Simulation summary

ordered InP0.8Sb0.2 in R3m, -1% (11-20) biaxial strain by PET-OMat-S (machine-learned potential) -> cell volume per atom 27.9 A^3/atom
ordered Ge0.9Si0.1 in R3m, -1.5% (0001) biaxial strain by DFT (PBEsol) -> cell volume per atom 21.9 A^3/atom
YTaO4 in C2/m by MACE-MPA-0 (machine-learned potential) -> bulk modulus B0 143 GPa
VSn2 in P6422 by PW91 -> electronic density of states near the Fermi level (within about 0.2 eV) 0.572 states/eV per atom, near-EF spin polarization 13.02 %, max. atomic spin moment ms 1.030 μ_B
WMo3Se5Te3 in P3m1, at 2 GPa by rev-vdW-DF2 -> theoretical band gap 0.34 eV
CPb3 in Pm, -1.2% [100] uniaxial strain by DFT (PBEsol) -> electronic density of states near the Fermi level (within about 0.4 eV) 0.382 states/eV per atom, strain energy Es 0.276 meV atom⁻¹, σ (uniaxial, tension positive) -0.234 GPa
2H-WSe2, -2% (0001) biaxial strain by DFT-LDA (remark: doubtful) -> hole effective mass mh* harmonically averaged over directions 0.784 m0; vs lab value: WSe2 (monolayer, P63/mmc): hole mass = 0.45 m_e (monolayer, temperature dependence of Shubnikov-de Haas oscillation amplitude)
KLiNb2O6 in R3 by LAK (remark: doubtful: it includes the strain energy of another functional's geometry) -> heat of formation -2.70 eV atom⁻¹
Ni2AlAs in Pmc21, +1% (100) biaxial strain by DFT (PBE) -> electronic density of states near the Fermi level (within about 0.2 eV) 0.358 states/eV per atom
Hf3Zr3N4O6 in Cm, +2% [010] uniaxial strain by PET-MAD-S 1.6 (machine-learned potential) -> cell volume per atom 14.2 A^3/atom
AuPd4In3 in P-6m2 by DFT (PBE) (remark: doubtful) -> electronic density of states near the Fermi level (within about 0.2 eV) 0.614 states/eV per atom
ordered HgSe0.5Te0.5 in P3m1 by PET-OMat-S (machine-learned potential) -> bulk modulus B0 36 GPa
ordered HgS0.5Se0.5 in P3m1 by DFT (r2SCAN) -> minimum optical phonon frequency ω_min at the Γ point (imaginary modes negative) 18.28 cm^-1
AlTaO4 in C2/c, +2.25% biaxial strain in the (001) plane, other dimensions held by DFT (PBEsol) -> mean nearest-neighbour (NN) spacing 1.865 Å, minimum first-shell distance around Al 1.831 Å, longest Al–neighbour distance in the first coordination sphere 1.855 Å
In2AlAsSb2 in P3m1, +2% (0001) biaxial strain by PET-OMat-S (machine-learned potential) -> strain energy Es 7.163 meV atom⁻¹, direction-averaged in-plane stress σip (positive for tension) 1.750 GPa
Ga8Te3Se3S2 in Pm by PBE+D3(BJ) -> heat of formation -0.47 eV atom⁻¹
SnGe2SiO8 in C2/m, +1% (001) biaxial strain, out-of-plane dimension fixed by PBEsol+D3 -> theoretical smallest direct gap 1.438 eV
KLaTi2O6 in I-42m, -1% [001] uniaxial strain by PET-OMat-S (machine-learned potential) -> cell volume per atom 12.1 A^3/atom
BaPbHfZrO6 in Pmmm by MACE-MPA-0 (machine-learned potential) (remark: without LO-TO splitting) -> highest Γ-point phonon frequency 747 cm^-1
ordered HfS1.5Se0.5 in P3m1, external pressure of 2 GPa by DFT-LDA (remark: doubtful: the gap is so narrow that the bands may be inverted) -> electron effective mass 0.47 m0
ZnC2S4 in P21/c, [001] axis strained by -1.5%, remaining dimensions unchanged by r²SCAN+D3(BJ) -> mean nearest-neighbour (NN) spacing 1.723 Å, minimum first-shell distance around S 1.675 Å, longest S–neighbour distance in the first coordination sphere 1.685 Å
NbTiRu2O8 in P2/m by DFT (PBE) -> heat of formation -1.86 eV atom⁻¹
ordered PbS0.125Se0.875 in Amm2, +2% [100] uniaxial strain by rev-vdW-DF2 -> theoretical band gap 0.34 eV
CsTlClF2 in Imm2 by PET-MAD-S 1.6 (machine-learned potential) -> cell volume per atom 26.0 A^3/atom